Computed values

When tetragonal AgBO2 (I-42d, No. 122) is calculated with rev-vdW-DF2, the formation energy is -1.55 eV per atom.
When TiNb3B4 (Cm) is calculated with optB86b-vdW, the density of states within about 0.4 eV of the Fermi level is 0.295 states/eV per atom.
When t-HfO2 is calculated with r2SCAN meta-GGA, the lattice constant a is 3.577 Å, the lattice constant c is 5.202 Å, the density is 10.50 g/cm³, the mean distance to the nearest neighbour is 2.059 Å, the shortest distance from Hf to its first shell of neighbours is 2.059 Å and the longest distance from Hf to its first shell of neighbours is 2.059 Å. In the lab, HfO2 (tetragonal, P42/nmc) shows a density of 10.01 g/cm³ (theoretical density).
When KRhSe2 (R3m) (+1.5% biaxial strain in the (0001) plane) is calculated with PET-OMAD-S (machine-learned potential) (remark: without LO-TO splitting), the highest zone-center phonon frequency is 228 cm⁻¹.
When orthorhombic Fr4BiAsSb4 (Fmm2, No. 42) is calculated with r2SCAN meta-GGA (remark: without LO-TO splitting), the highest zone-center phonon frequency is 233 cm⁻¹.
We ran PET-MAD-S 1.6 (machine-learned potential) on orthorhombic Hg3STe2 (Imm2, No. 44) and found that its shear modulus (Hill average) is 12.92 GPa, its Young's modulus (Hill average) is 35.22 GPa, its Poisson's ratio (Hill average) is 0.363, its longitudinal speed of sound in a polycrystal is 2.802 km/s, its transverse speed of sound in a polycrystal is 1.299 km/s and its elastic Debye temperature is 137.0 K.
When half-Heusler ZrRhSb is calculated with GGA-PBEsol (remark: doubtful), the mean electronic relative permittivity is 16.33 and the long-wavelength refractive index (mean over directions) is 4.041.
We ran DFT-LDA on rhombohedral Sb2S2Se (R-3m, No. 166) (remark: without LO-TO splitting) and found that its highest zone-center phonon frequency is 273 cm⁻¹.
We ran MS-PBEl on cubic Mn2CoSn (F-43m, No. 216) (remark: doubtful: the run may have ended in a false, metastable or unconverged electronic or spin state) and found that its net magnetic moment is 2.20 μB per atom. In experiments on Mn2CoSn (F-43m), the saturation moment per atom is 0.745 μB (polycrystal, 5 K, SQUID).
We ran r2SCAN+SOC on cubic ScPdZnSn (F-43m, No. 216) and found that its calculated band gap is 0.00 eV.
We ran SG4 on Zn2SeTe (P3m1) and found that its lowest optical phonon at the zone centre (negative if imaginary) is 29.98 cm⁻¹.
We ran GW (G0W0@r2SCAN) on orthorhombic Si2CN4 (Aea2, No. 41) ([001], [100] shear strain component = +2.25%) and found that its calculated smallest direct gap is 6.855 eV.
When tetragonal Mg2SnSiN4 (I-42m, No. 121) (at 2 GPa) is calculated with HSE06+BSE, the refractive index at 589 nm with excitons is 2.340.
We ran GGA-PBEsol on trigonal Ni2Ga2Si (P-3m1, No. 164) and found that its density of states within about 0.2 eV of the Fermi level is 0.243 states/eV per atom, its shear modulus (Hill average) is 79.15 GPa, its Young's modulus (Hill average) is 203.2 GPa, its elastic constant C11 is 256.5 GPa, its elastic constant C12 is 119.5 GPa and its elastic constant C13 is 88.02 GPa.
We ran r2SCAN+D3(BJ)+SOC on Ba2Sr2InGa3Al4 (I4mm) and found that its density of states within about 0.4 eV of the Fermi level is 0.291 states/eV per atom.
When 1T-PtS2 (P-3m1, No. 164) ([1-100], [0001] shear strain component = +1.5%) is calculated with DFT-LDA, the calculated smallest direct gap is 0.731 eV.
We ran GGA-PBEsol on CdIn2SnO6 (R-3) (remark: doubtful) and found that its mean electronic relative permittivity is 4.965, its mean lattice thermal conductivity at 300 K is 6.311 W/(m K), its lattice thermal conductivity across the c axis at 300 K is 6.857 W/(m K), its lattice thermal conductivity along the c axis at 300 K is 5.220 W/(m K), its mean lattice thermal conductivity at 300 K with a single isotope of each element is 6.342 W/(m K) and its long-wavelength refractive index (mean over directions) is 2.228.
We ran TASK on monoclinic InGaAl2P3Sb (Cm, No. 8) and found that its hole mass (harmonic mean over directions) is 0.264 m_e.
We ran DFT-LDA on rhombohedral AgCN (R3m, No. 160) (remark: doubtful: it relaxed to a cell whose proportions differ from the given one's by over 8%; without LO-TO splitting) and found that its highest zone-center phonon frequency is 2175 cm⁻¹. Experiment gives AgCN (R3m) a highest zone-centre phonon of 2164 cm⁻¹ (powder, infrared spectroscopy).
When TaV2C3 (P4/nmm) is calculated with GGA-PBEsol, the volume is 9.6 Å³ per atom.
When MgSn5 (P-6m2) is calculated with r2SCAN meta-GGA, the formation energy is 0.17 eV per atom.
When cubic IrRhAgGa (F-43m, No. 216) is calculated with HSE06 hybrid DFT, the volume is 14.6 Å³ per atom.
When monoclinic Cs2ScInTe4 (C2, No. 5) is calculated with GGA-PBEsol, the mean electron effective mass is 0.48 electron masses.
When Ca3Fe2PbO9 (P-3m1) is calculated with r2SCAN meta-GGA, the density is 5.129 g/cm³, the mean distance to the nearest neighbour is 1.980 Å, the lattice constant a is 5.339 Å and the mean distance from the Ca site to its 12 nearest neighbours is 2.691 Å.